formula & space group & system & experimental value & method & remark & result \\
\hline
tetragonal FePt$_2$Ni & P4/mmm, No. 123 & - & - & GGA-PBEsol & - & mean atomic volume 13.2 Å³ per atom \\
triclinic C$_2$H$_7$N$_3$S$_2$ & P$\bar{1}$, No. 2 & - & - & vdW-DF2 & doubtful & hole effective mass m$_h$* harmonically averaged over directions 3.886 m0 \\
cubic Ca$_3$GeO$_5$ & P$\bar{4}$3m, No. 215 & - & - & r²SCAN & - & hole effective mass m$_h$* harmonically averaged over directions 2.145 m0 \\
ZrTa5C4 & P3m1 & - & - & GGA-PBEsol & - & D(E) averaged from about 0.2 eV below to about 0.2 eV above E$_F$ 0.557 states/eV per atom \\
tetragonal Mg$_2$Zn$_2$SeTe$_3$ & P$\bar{4}$m2, No. 115 & - & - & GW (G0W0 from HSE06) & - & strong-absorption onset (α = 10 μm⁻¹) 3.841 eV; 589 nm reflectivity 17.69 %; index of refraction at 589 nm 2.452; extinction coefficient k at 589 nm 0.000; index of refraction at 193 nm 2.397; extinction coefficient k at 193 nm 2.450 \\
monoclinic Hf$_2$Fe$_7$ & C2/m, No. 12 & - & - & r²SCAN & - & enthalpy of formation -0.15 eV atom⁻¹ \\
hexagonal TlCoCl$_3$ & P6$_3$/mmc, No. 194 & parallel spin configuration & - & AM05 & - & calculated band gap E$_g$ 0.00 eV \\
La3Au3Sb2AsH3 & R3 & - & - & HSE & - & calculated smallest direct gap 1.016 eV; hole effective mass m$_h$* harmonically averaged over directions 0.160 m0 \\
tetragonal Nb$_2$Si & I4/mcm, No. 140 & - & - & r²SCAN & - & mean atomic volume 16.3 Å³ per atom \\
Mg3P2O8 & Cmce & +2% biaxial strain in the (001) plane & - & HSE & - & calculated band gap E$_g$ 6.91 eV \\
rhombohedral SnZn$_6$S$_7$ & R3m, No. 160 & - & - & GGA-PBEsol & - & enthalpy of formation -0.70 eV atom⁻¹ \\
Ag2CO3 & P21/m & +0.75% uniaxial strain along [100] & - & GGA-PBEsol & - & strain-induced change in total energy 0.003 meV/atom; uniaxial stress (+ tensile, − compressive) 0.265 GPa \\
trigonal MgZn$_2$O$_3$ & P3m1, No. 156 & +2.4% axial strain in the [11$\bar{2}$0] direction & - & r²SCAN & without LO-TO splitting & maximum zone-center phonon frequency (no LO-TO splitting) 625 cm⁻¹ \\
trigonal Ga$_3$AlSe$_3$S & P3m1, No. 156 & - & - & revM11 & - & calculated band gap E$_g$ 6.27 eV \\
C6H4S4 & P21/c & - & - & HSE06+D3 & - & calculated band gap E$_g$ 2.33 eV \\
rhombohedral Mg$_4$Zn$_3$O$_7$ & R$\bar{3}$m, No. 166 & (0001) in-plane biaxial strain of -1% & - & r²SCAN & - & ε$_⊥$ (normal to the (0001) plane) 0.553 % \\
tetragonal Fe$_4$CoPdAu$_2$ & I4/mmm, No. 139 & - & - & PET-OMat-S (machine-learned potential) & - & lowest optical-branch frequency at the BZ center (negative for an imaginary mode) 59.47 cm⁻¹ \\
LaCdPS & R-3m & +1.8% shear strain between [0001] and [1-100] & - & r²SCAN & - & electron effective mass 0.21 m0 \\
hexagonal InNbCN & P$\bar{6}$m2, No. 187 & - & - & TPSS & doubtful: it includes the strain energy of another functional's geometry & enthalpy of formation 0.08 eV atom⁻¹ \\
triclinic C$_4$H$_{12}$I$_4$N$_2$ & P$\bar{1}$, No. 2 & - & - & r²SCAN & - & calculated band gap E$_g$ 2.00 eV \\
monoclinic C$_8$H$_6$Se$_2$ & P2$_1$/c, No. 14 & pressure: 1 GPa & - & HSE06+D3 & - & mean atomic volume 11.6 Å³ per atom \\
AgCo4Ni3 & P3m1 & -1.5% biaxial strain in the (0001) plane & - & optB88-vdW & - & magnetic moment 0.99 μB per atom \\
monoclinic Cd$_4$Se$_3$Te & Cm, No. 8 & - & - & r²SCAN & - & lattice constant a 16.32 angstrom; b lattice parameter 4.421 angstrom; cell parameter along the c axis 7.635 angstrom; crystallographic density D$_x$ 5.552 g/cm³; average nearest-neighbour interatomic distance 2.683 angstrom; angle between the a and c axes of the conventional cell 117.9 deg \\
tetragonal RhPdNi$_2$Ga$_2$ & P4mm, No. 99 & - & - & GGA-PBEsol & - & enthalpy of formation -0.40 eV atom⁻¹ \\
RuCo2NiGe2 & P3m1 & on the lattice of RuCo2NiSi2 & - & GAM & - & magnetic moment 0.18 μB per atom \\
orthorhombic ZnIn$_2$SnSb$_4$ & Pmm2, No. 25 & - & - & BLYP & doubtful: it includes the strain energy of another functional's geometry & E − E(I$\bar{4}$2m ordering) 13.02 meV/atom \\
tetragonal Fe$_2$WCSn & P4/mmm, No. 123 & (001) in-plane biaxial strain of +2% & - & PBEsol+DMFT & - & calculated band gap E$_g$ 0.00 eV \\
rhombohedral P & R$\bar{3}$m, No. 166 & R$\bar{3}$m before relaxation & P (black phosphorus (orthorhombic), Cmce): band gap = 0.33 eV (4.4 K, scanning tunneling spectroscopy) & r²SCAN+D4 & - & calculated band gap E$_g$ 0.00 eV \\
orthorhombic CI$_3$F & Pnma, No. 62 & pressure: 6 GPa & - & DFT-LDA & doubtful & electron effective mass 1.18 m0 \\
tetragonal NiSiP$_2$ & P$\bar{4}$m2, No. 115 & +1% biaxial strain in (001), no Poisson relaxation & - & r²SCAN & - & calculated band gap E$_g$ 0.00 eV \\
MgYAu2 & Amm2 & - & - & r²SCAN & - & D(E) averaged from about 0.2 eV below to about 0.2 eV above E$_F$ 0.496 states/eV per atom; Fermi-surface average of v$_F$ 5.102 10⁵ m/s; G$_{VRH}$ 24.00 GPa; E$_{Hill}$ 65.57 GPa; ΔE (vs. P63/mmc phase) 88.46 meV/atom; ν (Hill average) 0.366 \\
trigonal HgSiSe & P3m1, No. 156 & pressure: 1 GPa & - & WC & - & mean atomic volume 20.9 Å³ per atom \\